lithium orthoantimonate (No. 139) by DFT (r2SCAN) => E_form -2.04 eV atom⁻¹
CdAg2SiS3Te (No. 8), +1.6% biaxial strain parallel to (001) by DFT (r2SCAN) => theoretical bandgap energy 0.89 eV
3R-molybdenum disulfide (No. 160), shear strain of +4.5% between the [1-100] and [0001] directions by HSE06+D3 => theoretical minimum direct band gap 2.293 eV, hole effective mass (harmonic mean over directions) 0.710 mₑ, E_strain 1.741 meV per atom, shear stress σs 0.735 GPa; vs experimental value: unstrained MoS2 (2H, P63/mmc): hole mass = 0.8 m_e (in the basal plane, 20 K, ARPES)
spinel magnesium orthogermanate by DFT-LDA (remark: doubtful: it includes the strain energy of another functional's geometry) => E_form -2.67 eV atom⁻¹
Al3Ga3In2P8 (No. 156) by DFT (PBEsol) => V/N 21.5 Å3/atom
SnNaF2Cl (No. 11) by DFT-LDA (remark: doubtful) => hole effective mass (harmonic mean over directions) 1.594 mₑ
strontium arsenide (No. 71) by HISS => theoretical minimum direct band gap 0.879 eV, hole effective mass (harmonic mean over directions) 0.710 mₑ
neptunium monosulfide (No. 221) by PBEsol+D3(BJ) => magnetic moment 2.20 μB per atom
SeO2 (P42/mbc), +2.25% shear strain between [110] and [001] by HSE06+D3(BJ) => threshold energy for strong absorption (10 per micrometer) 5.448 eV, reflectance at 589 nm 11.32 %, real refractive index (589 nm) 2.014, k at 589 nm 0.000, real refractive index (193 nm) 2.765, k at 193 nm 1.185; vs experimental value: unstrained SeO2 (P42/mbc): refractive index = 1.76 (at 589 nm)
Zr4RuRh (P4/mmm) by PET-OMat-S (machine-learned potential) => frequency of the lowest Γ-point optical mode (negative values denote imaginary frequencies) 65.39 cm^-1
Al6Se5S (No. 156), +1.5% biaxial strain parallel to (0001) by HSE06+D3 => cell length a 3.759 angstrom, c 24.72 angstrom, crystallographic density Dx 3.232 g/cm^3, ⟨dNN⟩ 2.433 angstrom, min. Se–1NN distance 2.447 angstrom, distance from selenium to the furthest atom in its first coordination sphere 2.447 angstrom
Zn2CuAu (No. 59) by HSEsol => N(E) within ~0.2 eV of EF 0.199 states/eV per atom
boron nitride (No. 187), +3% strain along [1-100], no Poisson relaxation by hybrid DFT (HSE06) (remark: doubtful) => hole effective mass (harmonic mean over directions) 1.225 mₑ
Zn2STe (No. 160) by Stillinger-Weber (force field) => V/N 24.3 Å3/atom
SnAl2GeO7 (No. 8) by hybrid DFT (HSE06) => V/N 11.5 Å3/atom
platinum dialuminide (No. 139) by SCAN => N(E) within ~0.2 eV of EF 0.219 states/eV per atom, mean carrier speed at the Fermi energy 9.787 10⁵ m/s